1. CaCu5 (space group P6/mmm, No. 191), +1% biaxial strain in the (11-20) plane, other dimensions held: DFT (PBEsol) (remark: doubtful) ⟨σ_∥⟩ (tension positive) 2.452 GPa
2. Sc5InN6 (space group P4/mmm, No. 123): PET-MAD-S 1.6 (machine-learned potential) (remark: without LO-TO splitting) maximum zone-center phonon frequency (no LO-TO splitting) 630 cm^-1
3. GeSi3O8 (space group C2), -2.4% biaxial strain in the (100) plane: HSE06@PBE theoretical lowest direct band-gap energy E_dir 6.754 eV
4. AgInSn2 (space group P-6m2, No. 187): SCAN (remark: doubtful) average DOS within approximately ±0.2 eV of the Fermi level 0.405 states/eV per atom
5. BaSrNb2O6 (space group Fm-3m, No. 225): DFT (PBEsol) average DOS within approximately ±0.2 eV of the Fermi level 0.250 states/eV per atom, Voigt–Reuss–Hill shear modulus 91.79 GPa, Hill-averaged Young's modulus 237.0 GPa, C11 363.7 GPa, C12 101.3 GPa, C44 72.02 GPa
6. cubic BaTiO3 (space group Pm-3m), +2.4% biaxial strain in the (001) plane, other dimensions held: B3LYP theoretical lowest direct band-gap energy E_dir 3.314 eV [experiment: unstrained BaTiO3 (Pm-3m): band gap = 3.41 eV (thermal gap from high-temperature equilibrium conductivity (above 600 C), conductivity minimum vs PO2)]
7. BaLi9Co2 (space group P6/mmm, No. 191): LAK net spin moment 0.37 Bohr magnetons per atom
8. SrPtAs (space group P63/mmc, No. 194): WC average DOS within approximately ±0.2 eV of the Fermi level 0.642 states/eV per atom
9. GeSi7 (space group Cmm2), at 4.5 GPa: DFT (PBEsol) (remark: doubtful: the gap is so narrow that the bands may be crossed or inverted) theoretical lowest direct band-gap energy E_dir 0.179 eV
10. iron arsenide sulfide (FeAsS) (space group P21/c, No. 14), +2% biaxial strain in the (100) plane, other dimensions held: PET-MAD-S 1.6 (machine-learned potential) strain energy E_s 13.45 meV atom⁻¹, ⟨σ_∥⟩ (tension positive) 7.187 GPa
11. Mg3Sb2 (space group P-3m1): SevenNet-0+D3(BJ) (machine-learned potential) mean atomic volume 25.3 Å^3/atom [experiment: volume = 26.18 Å³/atom (diffraction)]
12. body-centered cubic gold: EAM (force field) mean atomic volume 17.3 Å^3/atom [experiment: Au (Fm-3m): volume = 16.96 Å³/atom (diffraction)]
13. L11 NiCu: DFT (PBEsol) ⟨v_F⟩ 3.514 10⁵ m/s, maximum local spin moment 0.206 μB
14. Sr2RuNbO6 (space group I4/m, No. 87): MACE-MPA-0 (machine-learned potential) mean atomic volume 13.1 Å^3/atom
15. Y4Sc2InGaN8 (space group Cm, No. 8), -3.6% biaxial strain in the (001) plane, other dimensions held: r2SCAN meta-GGA theoretical electronic band gap 1.04 eV
16. Al2Rh (space group P4/mmm, No. 123): DFT (PBE) average DOS within approximately ±0.2 eV of the Fermi level 0.423 states/eV per atom, ⟨v_F⟩ 7.203 10⁵ m/s
17. H12CuSnN2O6 (space group P-1, No. 2), +1.5% biaxial strain in the (100) plane: PBEsol+D3 directionally averaged hole effective mass (harmonic mean) 3.009 mₑ, maximum local spin moment 0.575 μB
18. HfSn3O8 (space group P-4m2, No. 115): r2SCAN meta-GGA heat of formation -2.21 eV per atom
19. Ga2AlSb3 (space group P3m1, No. 156), -0.8% biaxial strain in the (0001) plane: DFT (PBE) strain along the (0001) plane normal 0.295 %
20. SnGeSi2O8 (space group Pm, No. 6), at 7.5 GPa: revPBE+D3(BJ) directionally averaged hole effective mass (harmonic mean) 1.442 mₑ
21. NbSiC2 (space group P3m1): PET-MAD-S 1.6 (machine-learned potential) C44 57.92 GPa, ν_H 0.327, longitudinal sound speed in the polycrystalline material 7.927 km s⁻¹, polycrystalline transverse sound velocity 4.023 km s⁻¹, Debye temperature derived from elastic moduli 580.0 K
22. LaPbPI2 (space group P-6m2, No. 187): rVV10 heat of formation -0.69 eV per atom
23. Hf2ZrSiO8 (space group I-4m2, No. 119): RPBE (remark: doubtful: it includes the strain energy of another functional's geometry) heat of formation -2.91 eV per atom
24. NbMoAs4 (space group Cm, No. 8): PET-MAD-S 1.6 (machine-learned potential) mean atomic volume 17.8 Å^3/atom
25. TlTi5Se8 (space group C2/m, No. 12), at 1 GPa: DFT (PBE) average DOS within approximately ±0.4 eV of the Fermi level 0.702 states/eV per atom
26. ordered Hf0.5Ti0.5O2 (space group I-4m2, No. 119), -1% biaxial strain in the (001) plane: PBE+U mean atomic volume 13.1 Å^3/atom
27. elemental manganese (Mn) (space group Fmmm, No. 69), at 20 GPa: PET-OMat-S (machine-learned potential) mean atomic volume 10.1 Å^3/atom [experiment: Mn (I-43m) at ambient pressure: volume = 12.20 Å³/atom (diffraction)]
28. Ba2Mn2Sb3Bi (space group I4mm, No. 107): DFT (PBE) mean atomic volume 31.3 Å^3/atom
29. caesium iodide (CsI) (space group Fm-3m, No. 225), +3% biaxial strain in the (001) plane: DFT (PBE) lowest optical-branch frequency at the BZ center (negative for an imaginary mode) 41.01 cm^-1
30. ordered CdSe0.5Te0.5 (space group R-3m, No. 166): r2SCAN meta-GGA average DOS within approximately ±0.2 eV of the Fermi level 0.224 states/eV per atom, ⟨v_F⟩ 4.140 10⁵ m/s
31. cubic barium zirconium oxide, -2% biaxial strain in the (111) plane: DFT (PBEsol) theoretical electronic band gap 3.04 eV [experiment: unstrained BaZrO3 (perovskite, Pm-3m): band gap = 5.0 eV (powder, optical spectroscopy)]
32. Hg3In2S6 (space group P3m1), +2% uniaxial strain along [11-20]: rev-vdW-DF2 a 4.115 Å, cell parameter along the c axis 18.82 Å, theoretical density 6.078 g/cm³, mean distance to the closest neighbouring atom 2.545 Å, shortest center-to-vertex distance in the S coordination polyhedron 2.481 Å, longest S–X distance (X = first-shell neighbor) 2.760 Å